| Formula | Symmetry | System | Method | Calculated direct gap Eg,dir [eV] | expt. |
|---|---|---|---|---|---|
| AsGa2P | - | thin (100)-oriented layer, approximately 8 Å in thickness, {11-20}-oriented in the parent hexagonal frame, antimony in place of the outermost arsenic | HSE06@PBE | 2.303 | - |
| indium nitride (InN) | - | thin (11-20)-oriented layer, ca. 7 Å thick, outermost indium exchanged for aluminum | PBE | 1.187 | - |
| rock-salt CdS | Fm-3m | (001) surface, 16.2 Å film | HSE06 | 2.482 | bulk CdS (hexagonal, P63mc): band gap = 2.53 eV |
| zinc-blende GeSi | - | (110) surface, slab thickness 9.9 Å, H-passivated | r²SCAN | 1.341 | - |
| tetragonal LiPS4Zn | I-4 | - | PBEsol | 2.988 | - |
| alpha-Ge | - | (001) surface, slab thickness 8.6 Å, H-passivated | PBE | 1.065 | - |
| periclase (MgO) | - | (001) surface, 6.3 Å slab | HSE06@PBE | 5.064 | bulk MgO (rock-salt, Fm-3m): band gap = 7.8 eV (approximate) |
| AlInN2 | P4/mmm | (110) surface, 4.4 Å film | HSE06@PBE | 2.533 | Al0.5In0.5N (alloy, wurtzite, P63mc): optical gap = 2.56 eV (film, sputtered on sapphire, degenerate n-type 10^20-10^21 cm-3, Burstein-Moss shifted) |
| orthorhombic O4SiSn | Cmmm | (010) surface, 6.4 Å slab | PBE0@PBE | 4.238 | - |
| trigonal PbSSeSn | P3m1 | (11-20) surface, 8.2 Å slab | PBEsol | 1.018 | - |
| H2CdO2 | P-3m1 | sheet, 3 layers | HSE06@PBE | 3.563 | - |
| orthorhombic GeLi2O3 | Cmc21 | - | HSE06@PBE | 5.599 | optical gap = 6.0 eV |
| hexagonal SSeZn2 | P63mc | - | PBE0@PBE | 3.401 | - |
| trigonal Ge3Si2Sn | P3m1 | (11-20) surface, slab thickness 4.1 Å, H-passivated | PBEsol | 1.986 | - |
| trigonal GeSi2 | P3m1 | (11-20) surface, slab thickness 7.8 Å, H-passivated | HSEsol | 1.813 | - |
| monoclinic Ge4S2SeTe | Pm | - | LDA | 0.585 | - |
| monoclinic AgGaSeTe | Cc | (010) surface, 12.9 Å slab | vdW-DF-cx | 1.217 | - |
| Li2TaNbO6 | R-3 | (11-20) surface, 10.3 Å film | HSE06@PBE | 5.056 | - |
| rhombohedral gallium oxide (Ga2O3) | R-3 | (11-20) surface, 7.6 Å slab | HSE06@PBE | 3.633 | bulk Ga2O3 (β, C2/m): smallest direct gap = 4.9 eV (ARPES) |
| monoclinic Hf2S2Se4Zr | Cm | ultrathin sheet, layer count 1 | LDA | 0.518 | - |
| monoclinic Ge6Si | C2/m | (100) surface, slab thickness 16.3 Å, H-passivated | PBEsol | 0.738 | - |
| rhombohedral Al5As2P3 | R3m | (11-20) surface, 7.9 Å slab | HSEsol | 2.137 | - |
| rock-salt BaS | Fm-3m | (110) surface, 13.3 Å slab | PBE0@PBE | 3.613 | bulk BaS (NaCl type, Fm-3m): smallest direct gap = 3.94 eV (single crystal, 2 K, direct gap at X point) |
| monoclinic indium gallium aluminum phosphide (In2GaAl2P5) | Cm | - | PBEsol | 1.509 | - |
| Hf3SSe5 | Cm | sheet, 2 layers | r2SCAN+D3(BJ)-ATM | 0.987 | - |
| cubic calcium fluoride (CaF2) | Fm-3m | - | HSE06@PBE | 9.472 | smallest direct gap = 12.1 eV (far-UV reflectance) |
| rock-salt BrRb | - | - | PBEsol | 4.229 | band gap = 7.2 eV |
| tetragonal cadmium oxide (CdO) | P42/mnm | (100) surface, 6.1 Å slab | PBEsol | 0.513 | bulk CdO (rocksalt, Fm-3m): smallest direct gap = 2.3 eV (optical band gap) |
| GeSb2STe3 | R3m | sheet, 1 layer | LAK | 0.591 | - |
| monoclinic Hf2S5SeZr | Cm | - | PBE | 0.934 | - |
| trigonal AsGa3P2 | P3m1 | (11-20) surface, 5.8 Å slab | HSE06@PBE | 1.264 | - |
| alpha-GeTe | - | (11-20) surface, 4.2 Å slab | PBE | 0.721 | - |